Q: What does DFT (r2SCAN) give for Cd at the Si position (Cd_Si) (site 1 of 3) in BaSi2 (Pnma, orthorhombic) (sublattice concentration 1/16)?
A: The computed widest gap near the Fermi level is 0.455 eV and the computed gap between filled and empty levels is 0.455 eV.
In experiments on undoped BaSi2 (Pnma), the band gap is 1.24 eV (diffuse reflectance).

Q: What does SevenNet-0 (machine-learned potential) give for Ga5P4Sb (Cm, monoclinic)?
A: The shear modulus (Hill average) is 27.45 GPa, the Young's modulus (Hill average) is 72.60 GPa, the Poisson's ratio (Hill average) is 0.322, the Vickers hardness (empirical estimate) is 4.146 GPa, the longitudinal speed of sound in a polycrystal is 4.846 km/s and the transverse speed of sound in a polycrystal is 2.482 km/s.